{"formula": "Hg8S6TeSe", "sg": "Pm", "xc": "DFT-LDA", "formation energy [eV/atom]": -0.24}
{"formula": "Ta2Si3C5", "sg": "P3m1", "xc": "DFT (PBEsol)", "lowest optical phonon at the zone centre (negative if imaginary) [cm⁻¹]": 55.51}
{"formula": "CaLaRhCo intermetallic", "sg": "Amm2", "xc": "r2SCAN meta-GGA", "remark": "doubtful: it relaxed to a cell whose proportions differ from the given one's by over 8%", "lowest optical phonon at the zone centre (negative if imaginary) [cm⁻¹]": 73.47}
{"formula": "Fr2CuCl5 (francium copper chloride)", "sg": "P4/mmm", "xc": "DFT (PBEsol)", "formation energy [eV/atom]": -1.23}
{"formula": "MoZr2TiN4 (molybdenum zirconium titanium nitride)", "sg": "Cmmm", "xc": "HSE06 hybrid DFT", "density of states within about 0.2 eV of the Fermi level [states/eV per atom]": 0.192}
{"formula": "Ba2LuAuO6 (barium lutetium gold oxide)", "sg": "Fm-3m", "xc": "r2SCAN meta-GGA", "lowest optical phonon at the zone centre (negative if imaginary) [cm⁻¹]": 80.38, "mean lattice thermal conductivity at 300 K [W/(m K)]": 6.366, "mean lattice thermal conductivity at 300 K with a single isotope of each element [W/(m K)]": 6.385}
{"formula": "CaCdV2O7 (calcium cadmium vanadium oxide)", "sg": "C2", "xc": "r2SCAN meta-GGA", "volume [Å³/atom]": 14.5}
{"formula": "PtPdAgAl intermetallic", "sg": "P4mm", "xc": "DFT-LDA", "volume [Å³/atom]": 14.4}
{"formula": "VWP2 (vanadium tungsten phosphide)", "sg": "Pmc21", "xc": "r2SCAN meta-GGA", "electron-phonon coupling constant λ": 0.570, "electrons' mean free path at 300 K [nm]": 2.561}
{"formula": "Rb2PdF3Cl", "sg": "Amm2", "xc": "SevenNet-l3i5 (machine-learned potential)", "lowest optical phonon at the zone centre (negative if imaginary) [cm⁻¹]": 54.56}
{"formula": "Mn2Rh2BiSb (manganese rhodium bismuth antimonide)", "sg": "P-4m2", "xc": "r2SCAN meta-GGA", "magnetic moment [μB/atom]": 1.26}
{"formula": "LaLuNb2O8 (lanthanum lutetium niobium oxide)", "sg": "Cm", "case": "-2% biaxial strain in the (001) plane", "xc": "DFT (PBEsol)", "energy relative to the unstrained cell [meV/atom]": 7.582, "mean in-plane stress, positive in tension [GPa]": -4.563}
{"formula": "AlN", "sg": "P42/mnm", "measured": "AlN (P63mc): volume = 10.43 Å³/atom (diffraction)", "xc": "DFT-LDA", "volume [Å³/atom]": 10.7}
{"formula": "BaNiO2 (barium nickel oxide)", "sg": "Cmcm", "xc": "DFT (PBEsol)", "lowest optical phonon at the zone centre (negative if imaginary) [cm⁻¹]": 21.71}
{"formula": "LaMnNbO6 (lanthanum manganese niobium oxide)", "sg": "P312", "xc": "HSE06 hybrid DFT", "density [g/cm³]": 5.420, "mean distance to the nearest neighbour [Å]": 1.963, "lattice constant a [Å]": 5.109, "lattice constant c [Å]": 5.189, "mean distance from the Nb site to its 6 nearest neighbours [Å]": 1.972}
{"formula": "HfVC", "sg": "Pmn21", "xc": "optB86b-vdW", "density of states within about 0.2 eV of the Fermi level [states/eV per atom]": 0.717}
{"formula": "NbGe2", "sg": "I4/mmm", "xc": "rev-vdW-DF2", "lowest optical phonon at the zone centre (negative if imaginary) [cm⁻¹]": 155.1}
{"formula": "MgZnO2 (magnesium zinc oxide)", "sg": "P4/nmm", "case": "+3% uniaxial strain along [100]", "measured": "Mg0.5Zn0.5O (alloy): band gap = 4.5 eV (film, metastable solid solution)", "xc": "r2SCAN meta-GGA", "calculated band gap [eV]": 2.71}
{"formula": "Zr2AgCu", "sg": "P4mm", "xc": "r2SCAN meta-GGA", "density of states within about 0.2 eV of the Fermi level [states/eV per atom]": 0.556, "mean Fermi velocity [10⁵ m/s]": 4.856, "Drude plasma energy (mean over directions) [eV]": 4.606, "Drude plasma energy (in the basal plane) [eV]": 4.780, "Drude plasma energy (along c) [eV]": 4.236, "resistivity times mean free path, ρλ (mean over directions) [10⁻¹⁶ Ω m²]": 12.40}
{"formula": "Ag2InScO4 (silver indium scandium oxide)", "sg": "P-3m1", "xc": "DFT (PBEsol)", "elastic constant C33 [GPa]": 340.3, "elastic constant C44 [GPa]": 11.66, "Poisson's ratio (Hill average)": 0.376}
{"formula": "YRhAuAg intermetallic", "sg": "Pmmm", "xc": "DFT (PBEsol)", "lowest optical phonon at the zone centre (negative if imaginary) [cm⁻¹]": 103.1, "electron-phonon coupling constant λ": 0.067, "electrons' mean free path at 300 K [nm]": 62.90}
{"formula": "CsKSe (cesium potassium selenide)", "sg": "P42/mmc", "case": "on the lattice of CsRbSe", "xc": "DFT (PBEsol)", "mean distance to the nearest neighbour [Å]": 3.529, "mean distance from the K site to its 4 nearest neighbours [Å]": 3.529}
{"formula": "MgPb3Sn2Te6 (magnesium lead tin telluride)", "sg": "P3m1", "xc": "PET-OMAD-S (machine-learned potential)", "lowest optical phonon at the zone centre (negative if imaginary) [cm⁻¹]": 28.21}
{"formula": "BaAlF6", "sg": "Fm-3m", "xc": "r2SCAN meta-GGA", "density [g/cm³]": 2.730, "mean distance to the nearest neighbour [Å]": 1.894, "lattice constant a [Å]": 8.782, "mean distance from the Ba site to its 6 nearest neighbours [Å]": 2.597}